* nickel rhodium fluoride NiRhF$_6$ in R$\bar{3}$, No. 148: r2SCAN+rVV10 largest atomic spin magnetic moment 1.806 Bohr magnetons
* manganese aluminum silicide MnAlSi in I4mm, No. 107, (1 1 0) slab, 4.2 Å film: r²SCAN largest atomic spin magnetic moment 2.257 Bohr magnetons
* CrLaP$_2$O$_8$ in P$\bar{3}$, No. 147: r2SCAN+rVV10 largest atomic spin magnetic moment 2.550 Bohr magnetons
* Rb$_2$AsH in Cmcm, No. 63, Rb-site Sr (Sr$_{\mathrm{Rb}}$), 1 in 16: DD-RSH-CAM largest atomic spin magnetic moment 0.020 Bohr magnetons
* MoCs$_2$OCl$_5$ in I4mm, No. 107: r²SCAN largest atomic spin magnetic moment 0.481 Bohr magnetons
* strontium nickel vanadium oxide SrNi$_2$V$_2$O$_8$ in R$\bar{3}$, No. 148: WC largest atomic spin magnetic moment 1.405 Bohr magnetons
* CdI2-type CoBr$_2$: mTASK largest atomic spin magnetic moment 2.732 Bohr magnetons [experiment: ordered moment 2.8 μB (for Co, neutron diffraction)]
* francium ruthenium fluoride FrRuF$_6$ in R$\bar{3}$m, No. 166, (11$\bar{2}$0) slab, 8.1 Å film: HSE06 largest atomic spin magnetic moment 1.881 Bohr magnetons